- AgCu4As3S4 [Pm]: GGA-PBE lattice parameter a 5.473 Å, cell length b 3.883 Å, lattice constant c 11.46 Å, density 4.892 g cm⁻³, average distance from each atom to its closest neighbor 2.286 Å, lattice angle β of the conventional cell 94.80 °
- Zn3SeTe2 [P3m1]: GGA-PBE CBM effective mass 0.11 m0
- RuCoNiSi6 [P3m1], +1.5% biaxial strain in the (10-10) plane: GGA-PBEsol lattice constant c 9.743 Å, density 5.282 g cm⁻³, average distance from each atom to its closest neighbor 2.316 Å, shortest bond length from Si to its first coordination sphere 2.273 Å, distance from silicon to the furthest atom in its first coordination sphere 3.037 Å, strain along the (10-10) plane normal -1.785 %
- orthorhombic cesium lead tribromide, +2.4% biaxial strain in the (001) plane, other dimensions held: GGA-PBE strain energy per atom 3.833 meV per atom, ⟨σ∥⟩ (tension positive) 0.585 GPa
- Sc3GaN4 [Cmmm], on the lattice of Sc3InN4: HSE calculated band-gap energy 1.69 eV
- Zn2In2O5 [P63/mmc]: GGA-PBE hole effective mass (harmonic mean over directions) 2.465 m0
- Mo2S3Te [P3m1], -3% biaxial strain in the (0001) plane: GLLB-SC (remark: doubtful) hole effective mass (harmonic mean over directions) 1.066 m0
- InGaSb2 [P3m1], +1.5% shear strain between [11-20] and [1-100]: PET-MAD-S 1.6 (machine-learned potential) strain energy per atom 0.551 meV per atom, shear stress τ 0.372 GPa
- TaNiAl2 [I-4m2]: MACE-MPA-0 (machine-learned potential) (remark: without LO-TO splitting) highest phonon wavenumber at q = 0 (without LO–TO splitting) 341 cm^-1
- NbWSe4 [P-3m1]: PBE+D3(BJ) mean density of states in a window of roughly ±0.4 eV centred on EF 0.385 states/eV per atom
- InGaN2 [P3m1], +1.5% biaxial strain in the (0001) plane: DFT-LDA softest optical mode frequency at q = 0 (negative if unstable) 110.2 cm^-1
- Zn2SSe [P-4m2], +2% biaxial strain in the (001) plane: GGA-PBE calculated band-gap energy 1.38 eV
- B2 HfRu [Pm-3m], -3% biaxial strain in the (110) plane: MACE-MPA-0 (machine-learned potential) strain energy per atom 32.90 meV per atom, ⟨σ∥⟩ (tension positive) -10.74 GPa
- rutile ZnF2 [P42/mnm], +2.4% biaxial strain in the (001) plane, other dimensions held: GGA-PBE average distance from each atom to its closest neighbor 2.083 Å, shortest bond length from F to its first coordination sphere 2.083 Å, distance from fluorine to the furthest atom in its first coordination sphere 2.134 Å
- YGaAl2N4 [Cm]: GGA-PBEsol hole effective mass (harmonic mean over directions) 1.726 m0, polycrystalline shear modulus in the Voigt-Reuss-Hill approximation 57.02 GPa, Young's modulus (Voigt–Reuss–Hill average) 153.0 GPa, Poisson's ratio (Hill) 0.341, longitudinal wave velocity of the polycrystalline aggregate 7.262 km s⁻¹
- Ti4Al2CN [P-3m1]: GGA-PBEsol mean density of states in a window of roughly ±0.2 eV centred on EF 0.441 states/eV per atom
- MnFe2Pt2Ni7 [Pmmm], +1% uniaxial strain along [001]: GGA-PBE mean density of states in a window of roughly ±0.4 eV centred on EF 0.876 states/eV per atom, spin polarization near EF -36.58 %, maximum atom-resolved spin moment 3.526 μB, strain energy per atom 0.600 meV per atom, uniaxial tensile stress (negative in compression) 1.541 GPa
- α-Si3N4 [P31c], -1.5% biaxial strain in the (0001) plane: GGA-PBE lattice parameter a 7.692 Å, lattice constant c 5.709 Å, density 3.185 g cm⁻³, average distance from each atom to its closest neighbor 1.729 Å, shortest bond length from N to its first coordination sphere 1.723 Å, distance from nitrogen to the furthest atom in its first coordination sphere 1.754 Å; vs measured: unstrained Si3N4 (hexagonal, P31c): a = 7.748, c = 5.618 Å (298 K, hexagonal form with the longer c axis); unstrained Si3N4 (α, P31c): density = 3.2 g/cm³ (300 K)
- zirconium nitride bromide, 2D sheet: HSE06@PBE E_vac − E_CBM 4.01 eV
- PtAgCu2 [R-3m], -0.8% uniaxial strain along [0001]: GGA-PBE (remark: doubtful) strain energy per atom 0.549 meV per atom
- potassium tetrasilicate [P-1]: GGA-PBEsol distance from potassium to the furthest atom in its first coordination sphere 3.062 Å
- CsAg2I3 [Cmcm]: HSE06@PBE calculated band-gap energy 3.33 eV
- RbK5Cl6 [C2/m]: PBE0 calculated band-gap energy 7.22 eV
- Sn3SiO8 [Cmmm]: GGA-PBE hole effective mass (harmonic mean over directions) 1.598 m0
- Nb2P5 [Pnma], -0.5% biaxial strain in the (001) plane: SevenNet-0 (machine-learned potential) strain energy per atom 0.475 meV per atom, ⟨σ∥⟩ (tension positive) -0.949 GPa
- WN [I4/mmm], +1.2% biaxial strain in the (001) plane: GGA-PBE volume per atom 12.4 Å^3/atom; vs measured: unstrained WN (P-6m2): volume = 10.23 Å³/atom (diffraction)
- HgIn [R-3m], on the lattice of TlIn: MS2 mean density of states in a window of roughly ±0.2 eV centred on EF 0.467 states/eV per atom, mean Fermi velocity ⟨vF⟩ 11.58 10⁵ m/s
- Cs4ZnCl6 [Im-3m], at 3 GPa: GGA-PBEsol lattice parameter a 9.063 Å, density 3.612 g cm⁻³, average distance from each atom to its closest neighbor 2.757 Å, shortest bond length from Cs to its first coordination sphere 3.213 Å, distance from cesium to the furthest atom in its first coordination sphere 3.213 Å, relative volume change -15.52 %
- hexagonal yttrium orthoaluminate [P6_3/mmc]: GGA-PBEsol calculated band-gap energy 3.60 eV
- YLuSi2O7 [C2], +1.6% biaxial strain in the (001) plane: PET-OMAD-S (machine-learned potential) volume per atom 13.0 Å^3/atom
- Ga7AlP8 [P-4m2], +1.2% biaxial strain in the (001) plane: r2SCAN+D3(BJ) hole effective mass (harmonic mean over directions) 0.246 m0, strain energy per atom 2.663 meV per atom, ⟨σ∥⟩ (tension positive) 1.751 GPa
- Sn2CO2, 2D sheet, +3% biaxial strain in its plane: HSE06@PBE E_vac − E_CBM 5.80 eV